Calculated properties

Calculations on CuFePdPt [F-43m, No. 216] with DFT-PBEsol yield a lowest optical-branch frequency at the BZ center (negative for an imaginary mode) of 137.3 cm⁻¹.

Calculations on MgMn₃SeTe₃ [Amm2, No. 38] with GAM (remark: not the ground state) yield a calculated band gap of 0.92 eV.

Calculations on Al₁₁Cr₄ [P-1, No. 2] (under an applied pressure of 12 GPa) with DFT-PBEsol (remark: doubtful: the cells may differ in a second way, such as a distortion that only some of them made, so their differences needn't come from the stated change) yield a N(E) within ~0.4 eV of EF of 0.508 states/eV per atom and a largest atomic spin magnetic moment of 0.000 μB.

Calculations on Ag₂CoSc₃ [Cmmm, No. 65] ((001)-plane biaxial strain: -1.2%) with DFT-PBEsol yield a calculated band gap of 0.00 eV.

With TM, we obtain for Ir₂TiVY [I-4m2, No. 119] (same cell size and shape as YTiNbIr₂) a N(E) within ~0.2 eV of EF of 0.772 states/eV per atom.

Calculations on FeGe₂Mn [P4/mmm, No. 123] ((100)-plane biaxial strain: -0.75%) with N12 yield a magnetic moment of 0.14 μB per atom.

Calculations on C₃MoN₃Nb₅ [P3m1, No. 156] with DFT-r2SCAN yield a N(E) within ~0.4 eV of EF of 0.382 states/eV per atom.

Calculations on GeIr [P2₁/c, No. 14] with optB88-vdW (remark: doubtful: it includes the strain energy of another functional's geometry) yield a heat of formation of -0.03 eV atom⁻¹. In experiments on GeIr (Pnma), the formation enthalpy is -66.2 kJ/mol (by direct synthesis calorimetry).

Calculations on Ir₃O₆Rb [C2/m, No. 12] with DFT-PBEsol yield a mean bond length between the Ir site and its 6 nearest neighbours of 2.030 angstrom.

With DSH, we obtain for AlInCr2O8 [P-3m1] a calculated band gap of 2.66 eV.

With DFT (LDA), we obtain for Ca₂CdH₆ [I4/mmm, No. 139] a N(E) within ~0.2 eV of EF of 0.030 states/eV per atom.

Calculations on NiAgAu2In2 [P3m1] with PET-OMat-S (machine-learned potential) yield a lowest optical-branch frequency at the BZ center (negative for an imaginary mode) of 24.89 cm⁻¹.

Calculations on CsCl-type magnesia with TPSS yield an atomic volume of 9.2 Å^3/atom. When MgO (Fm-3m) is measured, the volume is 9.34 Å³/atom (296 K, diffraction).

With DFT-PBEsol, we obtain for AgSiBi2Te4 [P2/m] (at 2 GPa) a N(E) within ~0.2 eV of EF of 0.440 states/eV per atom.

With MGGAC, we obtain for CoNiSi₂W₂ [R-3m, No. 166] (same cell size and shape as Ta₂CoNiSi₂) a N(E) within ~0.2 eV of EF of 0.902 states/eV per atom.

Calculations on C₂₆H₁₈Se₂ [P-1, No. 2] (under an applied pressure of 2 GPa) with r²SCAN+D3(BJ) (remark: doubtful) yield a reciprocal of the direction-averaged inverse hole effective mass of 2.888 m_e.

With vdW-DF2, we obtain for CaTiCl5 [C2/c] (remark: doubtful) a me* of 3.25 m_e.

With DFT-r2SCAN, we obtain for GaIr [P6₃/mmc, No. 194] a ρ_calc of 13.69 g/cm3, an average nearest-neighbor distance of 2.514 angstrom, a lattice constant a of 3.534 angstrom, a c-axis length of 5.876 angstrom and a mean bond length between the Ga site and its 6 nearest neighbours of 2.514 angstrom.

Calculations on C₂Ge₅Si₅ [Cm, No. 8] (uniaxial strain ∥ [010]: +2.4%) with DFT-r2SCAN yield a maximum first-shell Si–neighbour separation r_max of 2.472 angstrom and a ⟨ε⊥⟩ of -0.467 %.

Calculations on germanium(II) sulfide [Pmma, No. 51] with HSE06+D3(BJ) yield a calculated band gap of 0.71 eV. In experiments on GeS (orthorhombic layered alpha-GeS, Pnma), the band gap is 1.69 eV (0 K, optical absorption).

With SevenNet-l3i5+D3(BJ) (machine-learned potential), we obtain for C₁₆H₂₂Br₆F₂P₂Sn [P-1, No. 2] a bulk modulus of 11 GPa.

With DFT-HSE06, we obtain for La₂Nb₂O₉Si [C2/m, No. 12] a calculated smallest valence-to-conduction band gap at the same k-point of 1.311 eV.

Calculations on SnTa [I4/mmm, No. 139] with DFT-PBEsol yield an atomic volume of 22.1 Å^3/atom.

Calculations on Al₅Cu₄Mn [P4/mmm, No. 123] ((100)-plane biaxial strain: -2.25%) with DFT-PBEsol yield an atomic volume of 12.6 Å^3/atom.

Calculations on AgInSTe [I2₁2₁2₁, No. 24] (uniaxial strain ∥ [100]: -1%) with DFT-r2SCAN yield a lattice constant a of 6.022 angstrom, a b-axis lattice constant of 6.349 angstrom, a c-axis length of 12.08 angstrom, a ρ_calc of 5.500 g/cm3, an average nearest-neighbor distance of 2.599 angstrom and a smallest first-neighbour distance of tellurium of 2.776 angstrom.

Calculations on BaCa2CuSi2O8 [P-3m1] with LDA+U yield an atomic volume of 11.9 Å^3/atom.

With DFT-HSE06, we obtain for SnBi2ZrO6 [R3] (+1.5% shear strain between [0001] and [1-100]) a calculated smallest valence-to-conduction band gap at the same k-point of 3.010 eV, a strain-induced change in total energy of -0.251 meV per atom and a stress in shear of -0.215 GPa.

Calculations on Nb₂O₆Sc [P2₁, No. 4] with DFT-r2SCAN yield an atomic volume of 11.9 Å^3/atom.

With DFT-r2SCAN, we obtain for La4Ir3Ge [Pmm2] (at 1.5 GPa) a N(E) within ~0.2 eV of EF of 0.539 states/eV per atom.

Calculations on Au₂BaMg₂ [I4/mmm, No. 139] (uniaxial strain ∥ [001]: +1.5%, transverse dimensions constant) with v2-sregTM yield a N(E) within ~0.2 eV of EF of 0.461 states/eV per atom.

With DFT-r2SCAN, we obtain for fluorite-type PtSn₂ [Fm-3m, No. 225] ((111)-plane biaxial strain: -1.5%) an atomic volume of 22.5 Å^3/atom. As measured, unstrained PtSn2 (Fm-3m) has a volume of 22.25 Å³/atom (diffraction).

With DFT-PBEsol, we obtain for 3R-silver indium oxide (remark: without LO-TO splitting) a highest-frequency Γ mode without LO–TO splitting of 600 cm⁻¹. When it is measured, the highest zone-centre phonon is 614 cm⁻¹ (3-layer polytype, powder, Raman).